Simulation summary

orthorhombic NbTaW4 in Cmmm, no. 65 was studied in DFT-r2SCAN, where its mean atomic volume equals 16.5 Å3/atom.
Within DFT-PBEsol, monoclinic Al4GaNPAs3 in Cm, no. 8 is found to have a mean atomic volume of 19.4 Å3/atom.
Within r²SCAN+D3(BJ), tetragonal Zr2NbTe2 in I4/mmm, no. 139 is found to have a mean atomic volume of 24.2 Å3/atom.
monoclinic AlIn3NP3 in Cm, no. 8 was studied in PBE0, where its mean atomic volume equals 21.2 Å3/atom.
Within r²SCAN+SOC, LaAuS2 in Pmma is found to have a mean atomic volume of 25.4 Å3/atom.
Within r²SCANh, tetragonal Mg3BN3 in P4/mmm, no. 123 ([001] axis strained uniaxially by -1%) is found to have a mean atomic volume of 10.5 Å3/atom. In experiments on unstrained Mg3BN3 (P63/mmc), the volume is 12.46 Å³/atom (diffraction).
Within TM, rhombohedral InAl5N4Sb2 in R3, no. 146 is found to have a mean atomic volume of 17.6 Å3/atom.
tetragonal Zr2AuAg in P4/mmm, no. 123 was studied in DFT (LDA), where its mean atomic volume equals 18.4 Å3/atom.
tetragonal Ag2ZnSiTe4 in I-42m, no. 121 was studied in rev-vdW-DF2, where its mean atomic volume equals 30.9 Å3/atom.
Within DFT-PBEsol, SrZrCu2Zn2 in P-3m1 is found to have a mean atomic volume of 19.3 Å3/atom.
TiMoS2Te2 in P3m1 was studied in vdW-DF-cx, where its mean atomic volume equals 22.1 Å3/atom.
Within DFT (LDA), hexagonal MgScAu2Si2 in P-6m2, no. 187 is found to have a mean atomic volume of 16.8 Å3/atom.
Within DFT-PBEsol, Rb2Pd3Se4 in Fmmm is found to have a mean atomic volume of 26.4 Å3/atom.
triclinic InPS2Se2 in P1, no. 1 was studied in DFT-r2SCAN, where its mean atomic volume equals 27.0 Å3/atom.
elpasolite Cs2NaYF6 in Fm-3m, no. 225 was studied in DFT-r2SCAN, where its mean atomic volume equals 18.3 Å3/atom.
Within PET-MAD-S 1.6 (machine-learned potential), orthorhombic MgZn in Cmmm, no. 65 is found to have a mean atomic volume of 17.3 Å3/atom.
Within DFT-PBEsol, MnWO4 in P-1 (remark: not the ground state; doubtful: it relaxed to a cell whose proportions differ from the given one's by over 8%) is found to have a mean atomic volume of 11.2 Å3/atom. As measured, MnWO4 (P2/c) has a volume of 11.53 Å³/atom (diffraction).
Within PET-OMat-S (machine-learned potential), hexagonal NiSnO2 in P63/mmc, no. 194 (remark: not the ground state) is found to have a mean atomic volume of 13.2 Å3/atom.
tetragonal Hf3GeO8 in I-42m, no. 121 was studied in DFT-r2SCAN, where its mean atomic volume equals 10.8 Å3/atom.
Within optB88-vdW, tetragonal AgAuAl2Se4 in I-4, no. 82 is found to have a mean atomic volume of 25.6 Å3/atom.
Within DFT-r2SCAN, rhombohedral CaPdP2O6 in R3, no. 146 is found to have a mean atomic volume of 15.0 Å3/atom.
tetragonal ZrAuIn2 in P4/mmm, no. 123 was studied in DFT-HSE06, where its mean atomic volume equals 20.6 Å3/atom.
La3SnO in Pm-3m (+1.6% biaxial strain in the (001) plane) was studied in DFT-r2SCAN, where its mean atomic volume equals 26.5 Å3/atom.
hexagonal AuAlS2 in P63/mmc, no. 194 was studied in r²SCAN+D4, where its mean atomic volume equals 19.1 Å3/atom.